Computed values

When K5AgO2Se [P4/mmm] (on the lattice of K5AgO2Po) is calculated with HSE, the calculated minimum vertical band gap is 2.656 eV, the hole conductivity effective mass (directional harmonic mean) is 2.043 mₑ, the G_VRH is 10.13 GPa, the E_Hill is 25.51 GPa, the elastic stiffness c11 is 32.62 GPa and the elastic stiffness c12 is 5.42 GPa.

We ran DD-PBE0 on C16H4Cl4N4 [No. 2] and found that its calculated minimum vertical band gap is 3.047 eV.

We ran HSEsol on La4NiO8 [Cmmm] and found that its calculated minimum vertical band gap is 2.069 eV.

We ran HSE12s on HgAg2SiSe3Te [No. 8] (-1.5% equibiaxial strain in (010)) and found that its calculated minimum vertical band gap is 1.017 eV.

We ran GW (G0W0 from r²SCAN) on SnMg2Cs4Si [No. 38] and found that its calculated minimum vertical band gap is 0.960 eV.

We ran HSE on Sc2SeTe2 [No. 160] (-1.2% equibiaxial strain in (0001)) and found that its calculated minimum vertical band gap is 1.798 eV.

When Ga4InP4Sb [No. 44] (+2% equibiaxial strain in (001)) is calculated with MS2, the calculated minimum vertical band gap is 0.451 eV.

We ran HSE06+D3(BJ) on C8H32N4O16P4 [I-4] (at 1 GPa) and found that its calculated minimum vertical band gap is 7.577 eV.

When Zr4Pd4In2BiSb [I-4] (+0.5% biaxial strain in the (001) plane) is calculated with HSE, the calculated minimum vertical band gap is 0.646 eV, the elastic strain energy is 0.561 meV per atom and the half-trace of the in-plane stress tensor (compression negative) is 0.950 GPa.

When Na4TeO5 [No. 79] (+1% equibiaxial strain in (110)) is calculated with SCAN, the calculated minimum vertical band gap is 2.473 eV.

We ran HSE on CaBaGeS4 [No. 11] (-3% [100] uniaxial strain) and found that its calculated minimum vertical band gap is 3.771 eV.

When HfCa3GeO7 [No. 107] is calculated with SCAN, the calculated minimum vertical band gap is 3.950 eV.

When WNb2HfO10 [No. 75] (P = 10 GPa) is calculated with PBE0, the calculated minimum vertical band gap is 4.080 eV and the median optical transition energy is 9.591 eV.

We ran DFT-LDA on C7H7N5O2S [No. 2] (P = 6 GPa) and found that its calculated minimum vertical band gap is 3.235 eV.

We ran revM06 on HfS2I2 [P-1] (on the lattice of HfSe2I2) and found that its calculated minimum vertical band gap is 4.032 eV.

We ran HSE06+D3 on Sn3CdMg2O6 [No. 8] (under +4.5% shear between [100] and [010]) and found that its calculated minimum vertical band gap is 2.640 eV, its hole conductivity effective mass (directional harmonic mean) is 0.845 mₑ, its elastic strain energy is 0.945 meV per atom and its shear stress σ_s is 0.436 GPa.

When ZnAg2SiSe2Te2 [No. 5] (-1% [100] uniaxial strain) is calculated with HSE, the calculated minimum vertical band gap is 1.222 eV.

We ran HSE on bismuth niobate [No. 36] (+1.5% biaxial strain in (001), no Poisson relaxation) and found that its calculated minimum vertical band gap is 3.979 eV, its elastic strain energy is 5.015 meV per atom and its half-trace of the in-plane stress tensor (compression negative) is 4.300 GPa. As measured, unstrained BiNbO4 (P-1) has a band gap of 3.36 eV (powder, diffuse reflectance).

When Al2Pb2O5 [No. 71] is calculated with DD-RSH-CAM, the calculated minimum vertical band gap is 4.608 eV.

We ran HSE on BaSrCl4 [P4/mmm] and found that its calculated minimum vertical band gap is 6.485 eV, its G_VRH is 12.92 GPa, its E_Hill is 34.27 GPa, its elastic stiffness c11 is 49.25 GPa, its elastic stiffness c12 is 29.53 GPa and its elastic stiffness c13 is 18.99 GPa.

We ran DD-r²SCANH on CO2 [P42/mnm] (at 2 GPa) and found that its calculated minimum vertical band gap is 12.33 eV.

When In4HgP4Te [No. 160] is calculated with HSE, the calculated minimum vertical band gap is 0.352 eV.

When C22H18B2 [No. 14] is calculated with HSE06+D3, the calculated minimum vertical band gap is 3.034 eV and the hole conductivity effective mass (directional harmonic mean) is 3.173 mₑ.

We ran HSE on cadmium metavanadate [No. 38] (at the lattice parameters of ZnV2O6) and found that its calculated minimum vertical band gap is 3.423 eV.

When Pb2ZnSTe2 [I4/mmm] (on the lattice of Pb2CdSTe2) is calculated with HSE, the calculated minimum vertical band gap is 1.600 eV.

When Ag2Ba2O2Se [No. 71] is calculated with M08-SO, the calculated minimum vertical band gap is 2.760 eV.

We ran DFT-LDA on CuNaSe [No. 67] (+2% biaxial strain in (001), no Poisson relaxation) and found that its calculated minimum vertical band gap is 1.891 eV.

We ran evGW@r²SCAN on tetragonal calcium titanate (+2.4% [100] uniaxial strain) and found that its calculated minimum vertical band gap is 4.886 eV. Experiment gives unstrained CaTiO3 (orthorhombic perovskite, Pnma) a smallest direct gap of 3.5 eV (Gamma-Gamma, approximate).

We ran HSE on HgCuLiSiS4 [No. 82] and found that its calculated minimum vertical band gap is 2.228 eV.

When C8H8N4O2 [P21/c] (at 2 GPa) is calculated with HSE06+D3, the calculated minimum vertical band gap is 5.626 eV.

We ran revM11 on MgSrSi [No. 62] (+1% [100] uniaxial strain) and found that its calculated minimum vertical band gap is 4.341 eV.

We ran HSE on Cd3MgSeTe3 [No. 156] and found that its calculated minimum vertical band gap is 1.411 eV and its hole conductivity effective mass (directional harmonic mean) is 0.325 mₑ.